According to DFT (PBE), cesium triiodide (space group Pnma, no. 62) has a net magnetization of 0.0 μ_B/atom. According to r2SCAN+rVV10, the nickel thallium lead sulfide Ni<sub>3</sub>TlPbS<sub>2</sub> (space group R-3m, no. 166) (remark: the magnetic order is undecided) has a net magnetization of 0.1 μ_B/atom. At the DFT (r2SCAN) level, amakinite (ferrous hydroxide) shows a net magnetization of 0.0 μ_B/atom. At the DFT (PBEsol) level, iron chromium sulfide (space group Fd-3m, no. 227) shows a net magnetization of 0.3 μ_B/atom. When it is measured, the net moment is 0.269 μB/atom (at 4.2 K, by magnetometry, on a single crystal). According to DFT (r2SCAN), the lanthanum platinum sulfide LaPt<sub>3</sub>S<sub>4</sub> (space group Pm-3n, no. 223) has a net magnetization of 0.0 μ_B/atom. At the r2SCAN+U level, the cesium nickel palladium fluoride Cs<sub>2</sub>NiPdF<sub>6</sub> (space group P4/mmm, no. 123) shows a net magnetization of 0.0 μ_B/atom. At the DFT (PBE) level, CeB<sub>2</sub>S (space group P4/mmm, no. 123) shows a net magnetization of 0.2 μ_B/atom. At the DFT (r2SCAN) level, the Lu-Hf-Ni-Al compound Lu<sub>4</sub>Hf<sub>4</sub>Ni<sub>2</sub>Al<sub>9</sub> (space group P-6m2, no. 187) shows a net magnetization of 0.0 μ_B/atom. According to r2SCAN+rVV10, Zn₂CsSb₂ (space group I4/mmm, No. 139) has a net magnetization of 0.0 μ_B/atom. According to DFT (r2SCAN), the Ba-Cu-Au compound BaCu<sub>3</sub>Au<sub>2</sub> (space group P6/mmm, no. 191) has a net magnetization of 0.0 μ_B/atom. At the DFT (PBEsol) level, the Li-Mg compound Li<sub>5</sub>Mg<sub>24</sub> (space group I-43m, no. 217) shows a net magnetization of 0.0 μ_B/atom. At the r2SCAN+U level, NiK<sub>5</sub>Ge<sub>2</sub>O<sub>8</sub> (space group Cc, no. 9) (remark: the magnetic order is undecided) shows a net magnetization of 0.1 μ_B/atom. According to r2SCAN+U, WAgF₈ (space group Pm, No. 6) has a net magnetization of 0.0 μ_B/atom. According to r2SCAN+rVV10, PbKBrF<sub>2</sub> (space group Cmcm, no. 63) has a net magnetization of 0.0 μ_B/atom. At the DFT (r2SCAN) level, Gd<sub>4</sub>TlO<sub>4</sub>Br (space group P4<sub>2</sub>/mmc, no. 131) shows a net magnetization of 0.1 μ_B/atom. According to r2SCAN+rVV10, ZrPdSb (space group Pnma) has a net magnetization of 0.0 μ_B/atom.